Simulation summary

1. B6As (R-3m): PBEsol (remark: without LO-TO splitting) top zone-centre optical mode 1018 cm-1
2. Cu8PtMn2 (C2/m): PBEsol (remark: not the ground state) enthalpy of formation 0.05 eV per atom
3. PdScNS (P4/mmm): PET-OMat-S (machine-learned potential) B0 145 GPa
4. CaLaRh4Ge4 (P4/mmm): PBEsol B0 124 GPa
5. YCrFeCoC (Pmmm), -4.5% biaxial strain in the (001) plane: PBEsol unit cell dimension a 3.713 Å, b 3.717 Å, c-axis lattice parameter 4.068 Å, theoretical density 7.918 g/cm^3, nearest-neighbor distance averaged over all atoms 2.046 Å, shortest C–X distance (X in the first shell) 1.856 Å
6. Hg3Mg3Se5Te (P3m1): LDA volume 28.4 Å³/atom
7. Fe2Li2Sr3O5Se2 (I4/mmm): PET-OMat-S (machine-learned potential) (remark: without LO-TO splitting) top zone-centre optical mode 711 cm-1
8. In4Ir5Hf (P4/mmm): PET-OMat-S (machine-learned potential) enthalpy of formation -0.27 eV per atom
9. HgZn4S2Te3 (Cm): PBEsol volume 25.3 Å³/atom
10. Ca5Mn5O13 (P4/m): PET-OMat-S (machine-learned potential) (remark: not the ground state; without LO-TO splitting) top zone-centre optical mode 623 cm-1
11. SrAg6As2 (P4/mmm), at 6 GPa: PET-MAD-S 1.6 (machine-learned potential) volume 18.6 Å³/atom
12. MnCuSrGe2 (I-4m2): MACE-MPA-0 (machine-learned potential) C44 45.18 GPa, Poisson's ratio (Hill) 0.245, longitudinal sound speed in the polycrystalline material 4.298 km/s, speed of sound (shear waves, polycrystal) 2.498 km/s, Debye temperature from elastic wave velocities 306.1 K
13. antifluorite Mg2Si: PBEsol volume 21.1 Å³/atom; vs measured: volume 21.22 Å³/atom (diffraction)
14. PbPdY2 (P2_1/m): r2SCAN volume 25.8 Å³/atom
15. wurtzite LiBr (P63mc), at 3 GPa: PBEsol volume 21.9 Å³/atom; vs measured: LiBr (Fm-3m) at ambient pressure: volume 20.81 Å³/atom (diffraction)
16. alpha-Li3N, (0001) in-plane biaxial strain of -1%: PBEsol volume 10.6 Å³/atom; vs measured: unstrained Li3N (P6/mmm): volume 11.36 Å³/atom (diffraction)
17. PtCu15 (P-6m2): EAM (force field) volume 11.9 Å³/atom
18. La3TiSb5 (P63/mcm): r2SCAN (remark: doubtful: it includes the strain energy of another functional's geometry) enthalpy of formation -1.15 eV per atom
19. C17Fe5PtO16 (P-1): r2SCAN+rVV10 enthalpy of formation -0.64 eV per atom
20. Al8Cu3Ti (C222), external pressure of 12 GPa: EAM (force field) (remark: doubtful: it relaxed to a cell whose proportions differ from the given one's by over 8%) volume 14.5 Å³/atom
21. ordered PbZnS1.5Te0.5 (R3m): SevenNet-l3i5 (machine-learned potential) volume 28.5 Å³/atom
22. Co2BaSi (P6_3/mmc), -3.6% (0001) biaxial strain, out-of-plane dimension fixed: PBEsol net spin moment 0.18 Bohr magnetons per atom
23. Pt3S4 (C2/m): r2SCAN+rVV10 theoretical density 9.899 g/cm^3, nearest-neighbor distance averaged over all atoms 2.389 Å, unit cell dimension a 6.416 Å, b 3.474 Å, c-axis lattice parameter 11.04 Å, β (conventional cell) 103.4 degrees
24. Al5Fe6Mn (Cmmm): PBEsol+DMFT largest screened d-shell local moment in the paramagnetic phase 2.327 μ_B, highest instantaneous on-site magnetic moment of the d electrons 2.799 μ_B